DFT results

We ran SevenNet-0 (machine-learned potential) on Au4Sn2BiSb (I-4m2, tetragonal) and found that its V/N is 25 A^3/atom. We ran PBEsol on NbPdSi (Imma, orthorhombic) and found that its V/N is 15 A^3/atom. We ran PET-OMat-S+D3(BJ) (machine-learned potential) on selenium dioxide (SeO2) (P4_2/mbc, tetragonal) and found that its V/N is 15 A^3/atom. Experiment gives it a volume of 14.75 Å³/atom (286 K, diffraction). When Mo4RhPt2Ni (Amm2, orthorhombic) is calculated with MACE-MPA-0 (machine-learned potential), the V/N is 15 A^3/atom.